DFT results

We ran r2SCAN meta-GGA on Nb₃HfN₆ (P2₁/m, no. 11) and found that its volume is 10.9 Å³/atom.

We ran r2SCAN meta-GGA on Ni₉Mn₂W (P4/mmm, no. 123) and found that its plasma frequency along a is 3.34 eV, its plasma frequency along b is 3.34 eV and its plasma frequency along c is 1.03 eV.

We ran r2SCAN meta-GGA on PrCoC2 (Cc) and found that its volume is 13.2 Å³/atom.

When In₂TeSe₄ (I4/m, no. 87) is calculated with DD-r²SCANH with spin-orbit coupling, the excess of the least direct gap over the band gap by DD-r2SCANH is 0.15 eV.

When AlLa₂Ge (Amm2, no. 38) is calculated with r2SCAN meta-GGA (remark: the magnetic order is undecided), the largest atomic moment is 0.18 μB, the magnetisation is 0.11 T, the size of the spin polarisation at Fermi level is 39 % and the lead of parallel spins over the best other order is 1 meV per magnetic atom.

Experiment gives Bi2Te3 (R-3m) a volume of 33.87 Å³/atom (diffraction). When tellurobismuthite (Bi₂Te₃) is calculated with r²SCAN+rVV10, the volume is 35.0 Å³/atom.

We ran r2SCAN meta-GGA on NaCu6O8 (Fm-3m) and found that its volume is 12.3 Å³/atom.

We ran r2SCAN meta-GGA on Bi₂Pd₅(201̄) surface (C2/m, no. 12) and found that its surface energy is 0.78 J/m2.

We ran r2SCAN meta-GGA on the (321) surface of BaMg9Ag2 (I41/amd) and found that its surface energy is 0.82 J/m2.

We ran r²SCAN+U on Mo₁₅CrY₁₆O₄₈(101̄) surface (P1̄, no. 2) and found that its surface energy is 1.61 J/m2.

When the (10-11) surface of MgAs2O6 (P-31m) is calculated with r2SCAN meta-GGA, the surface energy is 1.05 J/m2.

We ran r2SCAN meta-GGA on CdTi₄C₃ (P6₃/mmc, no. 194) and found that its bulk modulus is 164 GPa.